First-principles data

CoCeGe3 (No. 107), -0.5% axial strain in the [100] direction by r²SCAN+SOC => volume 18 Å³/atom; vs lab value: unstrained CoCeGe3 (I4mm): volume = 18.34 Å³/atom (diffraction)
Mo2HfO (No. 65) by r2SCAN meta-GGA => density of states within about 0.2 eV of the Fermi level 0.622 states/eV per atom, mean Fermi velocity 4.114 10⁵ m/s, Drude plasma energy (mean over directions) 4.905 eV, resistivity times mean free path, ρλ (mean over directions) 10.44 10⁻¹⁶ Ω m²
CoNiSn2 (P-3m1) by DFT (PBEsol) => lowest optical phonon at the zone centre (negative if imaginary) 143.7 cm⁻¹, resistivity from phonons at 300 K (in the basal plane) 7.115 μΩ cm, resistivity from phonons at 300 K (along c) 17.52 μΩ cm, electron-phonon coupling constant λ 0.272, electrons' mean free path at 300 K 10.28 nm
Tl3AsSe3 (No. 160), under 1 GPa by PET-MAD-S 1.6 (machine-learned potential) => volume 29 Å³/atom; vs lab value: Tl3AsSe3 (R3m) at ambient pressure: volume = 28.50 Å³/atom (diffraction)
beta-TeO3, under 2 GPa by r2SCAN meta-GGA => elastic constant C44 191.2 GPa, Poisson's ratio (Hill average) 0.134, longitudinal speed of sound in a polycrystal 6.624 km/s, transverse speed of sound in a polycrystal 4.308 km/s, elastic Debye temperature 627.2 K
CdLaZn4 (No. 123) by r2SCAN meta-GGA => lowest optical phonon at the zone centre (negative if imaginary) 50.71 cm⁻¹
Mo2Si (No. 164) by DFT (PBEsol) => computed band gap 0.0 eV
CuNb2O6 (P-1) by MACE-MPA-0 (machine-learned potential) (remark: not the ground state) => volume 13 Å³/atom; vs lab value: CuNb2O6 (Pbcn): volume = 11.26 Å³/atom (diffraction)
HfNi4 (I4/m) by HSE06 hybrid DFT => bulk modulus 188 GPa
HgBaO2 (No. 194) by r2SCAN meta-GGA => density 6.442 g/cm³, mean distance to the nearest neighbour 2.148 Å, lattice constant a 4.125 Å, lattice constant c 12.94 Å, mean distance from the Ba site to its 6 nearest neighbours 2.700 Å
HfAg2LiNaS4 (No. 111), -2% biaxial strain parallel to (001) by DFT (PBEsol) => lowest optical phonon at the zone centre (negative if imaginary) 39.33 cm⁻¹, mean electronic relative permittivity 4.631, long-wavelength refractive index (mean over directions) 2.152, birefringence (extraordinary less ordinary index) -0.212
Sn4CuPd2 (No. 166), under 1 GPa by HISS => volume 20 Å³/atom
NbTa2Si (No. 40) by r²SCAN+rVV10 => volume 16 Å³/atom
MgNbCu4 (F-43m), on the lattice of MgZrCu4 by DFT (PBEsol) => electron-phonon coupling constant λ 0.462, electrons' mean free path at 300 K 3.111 nm
ScNbO4 (C2/m), +1.6% biaxial strain in the (001) plane by DFT (PBEsol) => lowest optical phonon at the zone centre (negative if imaginary) 38.18 cm⁻¹
WMoGa (I4mm) by PET-OMat-S (machine-learned potential) => volume 16 Å³/atom
BeZn3Se4 (R3m) by r2SCAN meta-GGA => energy of formation -0.8 eV/atom
NbW2C2N (Amm2) by r2SCAN meta-GGA => bulk modulus 373 GPa
antiperovskite SnSr3O (No. 221) by HSE06 hybrid DFT (remark: without LO-TO splitting) => top optical phonon 244 cm-1
SnPbGe10 (Cm) by DFT (PBEsol) => energy of formation 0.1 eV/atom
In3WNb2Hf6 (No. 65) by PET-OMat-S (machine-learned potential) => shear modulus (Hill average) 49.46 GPa, Young's modulus (Hill average) 129.4 GPa, Poisson's ratio (Hill average) 0.308, longitudinal speed of sound in a polycrystal 3.874 km/s, transverse speed of sound in a polycrystal 2.042 km/s, elastic Debye temperature 247.1 K
ScMgTlCl6 (No. 149) by vdW-DF2 => lowest optical phonon at the zone centre (negative if imaginary) 35.73 cm⁻¹
Cs2HfCl4Br2 (I4/mmm) by r²SCAN+D3(BJ)-ATM (remark: doubtful) => mean electron mass 1.75 m_e
Cs2SrMgBi2 (P-4m2) by SevenNet-l3i5 (machine-learned potential) => volume 45 Å³/atom
AgCuCa10 (No. 139), (110) biaxial strain, ε_∥ = +2.4%, ε_⊥ = 0 by r2SCAN meta-GGA => mean distance to the nearest neighbour 3.486 Å, shortest distance from Ag to its first shell of neighbours 3.209 Å, longest distance from Ag to its first shell of neighbours 3.209 Å
SnPb3O6 (No. 148), +2% axial strain in the [11-20] direction by r2SCAN meta-GGA => volume 15 Å³/atom
AuNb3N (No. 221) by rMS-RPBEl => volume 15 Å³/atom
PtPb2S6 (No. 12) by rev-vdW-DF2 => computed band gap 0.0 eV
AgRbSe (No. 129) by DD-PBE0 => computed band gap 1.6 eV
TaNaN2 (No. 166) by DFT (PBEsol) (remark: without LO-TO splitting) => top optical phonon 664 cm-1
AlNi2AgO4 (No. 121), +1.2% biaxial strain parallel to (110) by DFT (PBEsol) => volume 12 Å³/atom
CaMgAgY (F-43m), +3.6% uniaxial strain along [110] by rMS-RPBEl => density of states within about 0.2 eV of the Fermi level 0.799 states/eV per atom, mean Fermi velocity 4.274 10⁵ m/s, energy relative to the unstrained cell 6.038 meV/atom, uniaxial stress, positive in tension 1.982 GPa